Simulation summary

Calculations on scheelite lutetium vanadate with PET-MAD-S 1.6 (machine-learned potential) yield a volume per atom of 11.3 A^3/atom. Experimentally, LuVO4 (I41/amd) has a volume of 12.80 Å³/atom (298 K, diffraction).
With PBE+U, we obtain for Ba2YMn3O7 [Pmmm] a volume per atom of 14.6 A^3/atom.
With r2SCAN+D3(BJ)-ATM, we obtain for La2Si2O7 [P21/m] (+1.5% biaxial strain in the (001) plane) a volume per atom of 14.9 A^3/atom. As measured, unstrained La2Si2O7 (P-1) has a volume of 13.17 Å³/atom (diffraction).
With DFT-PBE, we obtain for Ge$_{2}$Si [I4/mmm] a volume per atom of 18.7 A^3/atom.
Calculations on C$_{3}$Si [P-4m2] with RPBE yield a volume per atom of 8.2 A^3/atom.
With DFT-PBE, we obtain for CuGaSSe [Cc] a volume per atom of 20.8 A^3/atom.
With DFT-PBE, we obtain for In$_{2}$GaAlSe$_{6}$ [R3] a volume per atom of 24.1 A^3/atom.
Calculations on CrTaO4 [Cmmm] with MACE-MPA-0 (machine-learned potential) yield a volume per atom of 11.3 A^3/atom.
With DFT-PBEsol, we obtain for VMoN2 [P-3m1] (+1.5% biaxial strain in the (0001) plane) a volume per atom of 9.3 A^3/atom.
Calculations on TaW$_{6}$ [I4/mmm] ((001) plane strained biaxially by -0.75%) with EAM (force field) yield a volume per atom of 16.0 A^3/atom.
With DFT-PBEsol, we obtain for ordered Ta$_{0.5}$Nb$_{0.5}$C [P-6m2] (+3% uniaxial strain parallel to [11-20]) a volume per atom of 12.9 A^3/atom.
With PET-OMAD-S+D3(BJ) (machine-learned potential), we obtain for Ga3AlSb4 [P3m1] a volume per atom of 27.6 A^3/atom.
With DFT-PBEsol, we obtain for Mg$_{10}$TlAs [Amm2] a volume per atom of 22.0 A^3/atom.
With DFT-PBEsol, we obtain for BaCdSb$_{2}$ [I4/mmm] ((001) plane strained biaxially by -3%) a volume per atom of 29.7 A^3/atom.
Calculations on wurtzite AlP [P63mc] with PET-OMAD-S+D3(BJ) (machine-learned potential) yield a volume per atom of 20.0 A^3/atom.
Calculations on Al$_{3}$N$_{2}$P [P3m1] with PET-OMat-S (machine-learned potential) yield a volume per atom of 13.4 A^3/atom.
With MACE-MPA-0 (machine-learned potential), we obtain for ScZnTlC$_{2}$ [P-4m2] (pressure: 5 GPa) a volume per atom of 15.4 A^3/atom.
With PET-OMat-S (machine-learned potential), we obtain for Pb$_{4}$SnS$_{2}$Te$_{3}$ [C2/m] ((001) plane strained biaxially by -0.5%) a volume per atom of 31.4 A^3/atom.
Calculations on LuRhCo [Imma] ((001) plane strained biaxially by -3%) with PET-OMat-S (machine-learned potential) yield a volume per atom of 15.6 A^3/atom.
Calculations on ordered Sn$_{0.1}$Si$_{0.4}$Ge$_{0.5}$ [I-4] (-0.8% uniaxial strain parallel to [001]) with DFT (LDA) yield a volume per atom of 21.6 A^3/atom.
Calculations on wurtzite aluminium antimonide [P6$_{3}$mc] with SCAN yield a volume per atom of 29.4 A^3/atom. Experiment gives AlSb (F-43m) a volume of 28.86 Å³/atom (diffraction).
With DFT (LDA), we obtain for Sn5S3Te2 [I4/mmm] a volume per atom of 26.1 A^3/atom.
Calculations on Mg$_{4}$S$_{2}$SeTe [P3m1] ((0001) plane strained biaxially by -1.5%) with DFT-PBE yield a volume per atom of 26.1 A^3/atom.
With DFT-PBE, we obtain for Li2Co3NbO8 [P63mc] a volume per atom of 9.6 A^3/atom.